Within PBE, AlGaNAs (P3m1, trigonal) is found to have a volume of 16.8 Å³/atom.

Nb6WC2N5 (P3m1) (+1% biaxial strain in the (0001) plane) was studied in PBEsol, where its volume equals 10.9 Å³/atom.

Within SevenNet-0 (machine-learned potential), Ni3Pd (Fm-3m, cubic) (at p = 5 GPa) is found to have a volume of 11.7 Å³/atom.

Within PBE+D3(BJ), 2H-tungsten diselenide (P63/mmc, hexagonal) (at p = 3 GPa) is found to have a volume of 18.9 Å³/atom. Experimentally, WSe2 (P63/mmc) at ambient pressure has a volume of 20.26 Å³/atom (diffraction).

Within SevenNet-0 (machine-learned potential), wüstite (iron(II) oxide) ((001) in-plane biaxial strain of -1%) is found to have a volume of 10.6 Å³/atom. In experiments on unstrained FeO (Fm-3m), the volume is 10.12 Å³/atom (298 K, diffraction).

Within PBE, K2Hg2BiSb (P-6m2, hexagonal) is found to have a volume of 38.4 Å³/atom.

rocksalt sodium fluoride (at p = 6 GPa) was studied in LDA, where its volume equals 10.6 Å³/atom. Experimentally, NaF (Fm-3m) at ambient pressure has a volume of 12.49 Å³/atom (341 K, diffraction).

Within SCAN, sodium yttrium fluoride (R-3m, rhombohedral) is found to have a volume of 13.5 Å³/atom.

ordered Ta1.5Nb1.5VN4 (P3m1, trigonal) (uniaxial [11-20] strain of -3%) was studied in MACE-MPA-0 (machine-learned potential), where its volume equals 10.3 Å³/atom.

Mn3Au3O8 (R32, rhombohedral) was studied in PET-OMat-S (machine-learned potential), where its volume equals 13.3 Å³/atom.

Within PBE, NiCu4 (C2/m, monoclinic) ((001) in-plane biaxial strain of +1.5%) is found to have a volume of 11.8 Å³/atom.

Zn4CI4 (I4/mmm) was studied in r2SCAN, where its volume equals 23.0 Å³/atom.

InAl2N3 (P3m1) (-1% uniaxial strain along [1-100]) was studied in PET-MAD-S 1.6+D3(BJ) (machine-learned potential), where its volume equals 11.9 Å³/atom.

Within PBEsol, ordered Ga0.5Al0.5N (P4/mmm, tetragonal) is found to have a volume of 8.9 Å³/atom.

InGaTe3 (P63/mmc, hexagonal) was studied in PET-OMat-S (machine-learned potential), where its volume equals 33.2 Å³/atom.

MgZnO2 (R3m) was studied in PET-OMAD-S (machine-learned potential), where its volume equals 11.9 Å³/atom.

ScAlO3 (R3c) was studied in PBEsol, where its volume equals 9.8 Å³/atom. When ScAlO3 (Pnma) is measured, the volume is 9.30 Å³/atom (diffraction).

Within BLYP, BaTaO3 (Pm-3m, cubic) is found to have a volume of 14.6 Å³/atom.

lanthanum niobate (P-4m2, tetragonal) was studied in SevenNet-0 (machine-learned potential), where its volume equals 12.6 Å³/atom. Experiment gives LaNbO4 (C2/c) a volume of 13.95 Å³/atom (diffraction).

LaYAl2O6 (P4/mmm, tetragonal) was studied in PBEsol, where its volume equals 10.4 Å³/atom.

Within PBEsol, NiFe (R-3m, rhombohedral) is found to have a volume of 10.7 Å³/atom. When NiFe (P4/mmm) is measured, the volume is 11.49 Å³/atom (diffraction).

Within PBE, lithium iodate (P63, hexagonal) is found to have a volume of 13.8 Å³/atom. In the lab, LiIO3 (P63) shows a volume of 13.44 Å³/atom (diffraction).

Within vdW-DF-cx, MgLu2Ta (Fm-3m) is found to have a volume of 22.3 Å³/atom.

SnSi11 (P3m1, trigonal) was studied in PET-OMat-S (machine-learned potential), where its volume equals 21.5 Å³/atom.

silver carbonate (C2/m, monoclinic) was studied in PBE+D3 (remark: doubtful: it relaxed to a cell whose proportions differ from the given one's by over 8%), where its volume equals 13.2 Å³/atom. Experiment gives Ag2CO3 (P21/m) a volume of 12.57 Å³/atom (diffraction).

NiAs-type magnesium telluride ((10-10) in-plane biaxial strain of -2%) was studied in SevenNet-l3i5+D3(BJ) (machine-learned potential), where its volume equals 24.9 Å³/atom. Experimentally, unstrained MgTe (P63mc) has a volume of 33.00 Å³/atom (diffraction).

Ga6P2AsSb3 (Pm, monoclinic) ((001) in-plane biaxial strain of -2.4%) was studied in r2SCAN, where its volume equals 23.9 Å³/atom.

HfNiGeSi (Pm, monoclinic) ((001) in-plane biaxial strain of +2.4%) was studied in PBEsol, where its volume equals 15.7 Å³/atom.

HfTi2NiSi4 (Pm, monoclinic) (uniaxial [001] strain of -0.5%) was studied in PET-OMat-S (machine-learned potential), where its volume equals 14.8 Å³/atom.

lanthanum fluoride (Pm-3m, cubic) was studied in PET-OMat-S (machine-learned potential), where its volume equals 25.7 Å³/atom. When LaF3 (P-3c1) is measured, the volume is 13.80 Å³/atom (diffraction).

ordered Zr0.5Ti0.5SSe (P3m1, trigonal) ((0001) in-plane biaxial strain of -4.5%) was studied in optB88-vdW, where its volume equals 21.4 Å³/atom.

ordered W0.5Mo0.5N (P-6m2, hexagonal) ((0001) in-plane biaxial strain of +2%) was studied in PBE, where its volume equals 10.6 Å³/atom.